cubic CdS [F-43m] / OFR2 / E_form: -0.73 eV/atom [observed: formation enthalpy -147.6 kJ/mol (powder, 298 K, oxide melt drop solution calorimetry)]